- LuYAg$_{2}$ (Fm$\bar{3}$m): linear response in PBEsol λ 0.31
- ilmenite-type CaSnO$_{3}$, carriers: electrons: PBEsol, with HSE06's band energies n-type density-of-states effective mass from HSE06 bands 0.39 mₑ
- 6R-PbI$_{2}$: HSE06 hybrid DFT theoretical energy gap 3.03 eV [experiment: PbI2 (P-3m1): band gap 2.32 eV (298 K, direct)]
- TlSe (R-3m): r2SCAN meta-GGA average volume per atom 28.0 Å³/atom [experiment: TlSe (I4/mcm): volume 28.02 Å³/atom (diffraction)]
- cubic LaGaO$_{3}$: HSE06 hybrid DFT magnetization M 0.00 Bohr magnetons per atom
- Al$_{2}$Si$_{2}$O$_{7}$ (P$\bar{3}$1m): HSE06, of the electrons alone, at long wavelengths birefringence magnitude 0.028, index of refraction (n) 1.583 [experiment: Al2Si2O7 (high-pressure phase): refractive index 1.757 (at 589 nm, mean index, synthesised above about 100 kbar, possible OH content)]
- GaSI (Pca21): a calculation of effective masses (r2SCAN on HSE06+D3's structure, without spin-orbit coupling) average hole effective mass 2.40 mₑ, electron DOS mass 0.61 mₑ, lightest principal electron mass 0.42 mₑ, maximum directional electron effective mass 0.90 mₑ, vertical energy gap from the conduction band edge to the next band up 0.26 eV, hole density-of-states effective mass 3.47 mₑ
- Ti$_{2}$O$_{3}$F$_{2}$·4H$_{2}$O (C2/m): r2SCAN+rVV10 theoretical minimum vertical gap between the valence and conduction bands 3.82 eV
- tetragonal LiNH$_{2}$: r2SCAN+rVV10 average volume per atom 7.7 Å³/atom [experiment: volume 8.13 Å³/atom (diffraction)]
- CsBr$_{2}$F (P4/nmm): r2SCAN+rVV10 crystal density 4.02 g/cm3, signed distance to the hull of all other phases (positive above) -6 meV/atom, E$_{coh}$ per atom 2.67 eV per atom
- fergusonite-type NdTaO$_{4}$: r2SCAN meta-GGA crystal density 8.11 g/cm3, signed distance to the hull of all other phases (positive above) -64 meV/atom
- ZnSb$_{2}$ (Pna2$_{1}$): r2SCAN+rVV10 formation energy per atom -0.04 eV per atom